Calculations on CoPdNi<sub>6</sub> in P4/mmm, No. 123 with PET-OMat-S (machine-learned potential) yield a formation energy of 0.01 eV/atom.

Calculations on rutile SnO2 in P42/mnm (+3% uniaxial strain along [001]) with DFT (PBEsol) yield a volume of 12.3 Å³/atom. Experiment gives unstrained SnO2 (P42/mnm) a volume of 11.92 Å³/atom (diffraction).

Calculations on HfVSi4 in Amm2 (at 20 GPa) with r2SCAN meta-GGA yield a density of states within about 0.2 eV of the Fermi level of 0.462 states/eV per atom.

Calculations on InGaAsSb in Pmm2 (-0.75% biaxial strain in the (010) plane) with SCAN yield a volume of 28.2 Å³/atom.

With r2SCAN0, we obtain for La<sub>2</sub>ScAlO<sub>6</sub> in P4/mmm, No. 123 a calculated band gap of 5.47 eV.

Calculations on Pb<sub>3</sub>Ge<sub>2</sub>Si in P3m1, No. 156 with DFT (PBE) yield a formation energy of 0.32 eV/atom.

Calculations on PbSrTi<sub>2</sub>O<sub>6</sub> in P4mm, No. 99 (-1.5% [110] uniaxial strain) with WC (remark: doubtful) yield a hole mass (harmonic mean over directions) of 1.473 m_e.

With PET-OMat-S (machine-learned potential), we obtain for Zr<sub>2</sub>SbSi<sub>3</sub> in C2/m, No. 12 a volume of 18.6 Å³/atom.

Calculations on ordered GeS<sub>0.25</sub>Se<sub>0.75</sub> in Pm, No. 6 ((001) in-plane biaxial strain of -0.5%) with rev-vdW-DF2 yield a mean electron effective mass of 0.25 m_e.

With r2SCAN meta-GGA, we obtain for ZrAl5C6 in C2/m a density of states within about 0.4 eV of the Fermi level of 0.502 states/eV per atom.

With DFT (PBEsol), we obtain for Nb<sub>2</sub>V<sub>3</sub>Mo<sub>3</sub> in Pmm2, No. 25 a density of states within about 0.2 eV of the Fermi level of 1.034 states/eV per atom.

With DFT-LDA, we obtain for TaNb<sub>3</sub>TiN<sub>5</sub> in R3m, No. 160 (external pressure of 4 GPa) a density of states within about 0.2 eV of the Fermi level of 0.439 states/eV per atom.

Calculations on boron nitride in F-43m, No. 216 ((001) in-plane biaxial strain of -2%) with DFT (PBE) yield an energy relative to the unstrained cell of 13.71 meV/atom and a mean in-plane stress, positive in tension of -18.84 GPa.

Calculations on lithium indium oxide in P6<sub>3</sub>/mmc, No. 194 with MACE-MPA-0 (machine-learned potential) yield a formation energy of -1.75 eV/atom.

With r2SCAN meta-GGA, we obtain for ordered Mg<sub>0.25</sub>Cd<sub>0.75</sub>O in Amm2, No. 38 a lattice constant a of 3.513 Å, a lattice constant b of 8.686 Å, a lattice constant c of 8.318 Å, a density of 5.568 g/cm³ and a mean distance to the nearest neighbour of 2.076 Å.

With HSEsol, we obtain for a sheet of GeSe (+1.5% biaxial strain in its plane) a calculated band gap of 1.38 eV.

With DFT-LDA, we obtain for hafnium trisulfide in P2<sub>1</sub>/m, No. 11 ((001) in-plane biaxial strain of +4.5%) a volume of 20.3 Å³/atom.

Calculations on Hg<sub>3</sub>SSe<sub>2</sub> in I-4m2, No. 119 with Stillinger-Weber (force field) yield a volume of 27.1 Å³/atom.

With PBE0@PBE, we obtain for ordered Sn<sub>1.5</sub>GeSi<sub>0.5</sub>N<sub>4</sub> in Pm, No. 6 (+2% biaxial strain in (001), no Poisson relaxation) a calculated smallest direct gap of 2.747 eV.

With GW (G0W0 from PBE), we obtain for ordered AlSe<sub>0.5</sub>S<sub>0.5</sub> in P-6m2, No. 187 (constrained to the Ga<sub>2</sub>SeS lattice) a calculated smallest direct gap of 3.224 eV.

With PBE0@PBE, we obtain for ordered HfSn<sub>0.5</sub>Si<sub>0.5</sub>O<sub>4</sub> in I-4m2, No. 119 ((100) in-plane biaxial strain of +3%) a calculated smallest direct gap of 5.605 eV.

Calculations on GaAlO<sub>3</sub> in Pmn2<sub>1</sub>, No. 31 ((001) in-plane biaxial strain of +1%) with HSE06@PBE yield a calculated band gap of 4.31 eV. In experiments on GaAlO3 (alloy, R-3c), the band gap is 6.45 eV (film, XPS energy-loss onset).

With PBE+D3(BJ), we obtain for HfCl4 in P2/c a lowest optical phonon at the zone centre (negative if imaginary) of 39.30 cm⁻¹, a mean electronic relative permittivity of 3.242 and a long-wavelength refractive index (mean over directions) of 1.800.

Calculations on tungsten disulphide in P6<sub>3</sub>/mmc, No. 194 (constrained to the WSe<sub>2</sub> lattice) with rev-vdW-DF2 yield a calculated smallest direct gap of 1.374 eV. Experiment gives unstrained WS2 (P63/mmc) a smallest direct gap of 2.0 eV (300 K, A exciton transition energy, exciton binding not added).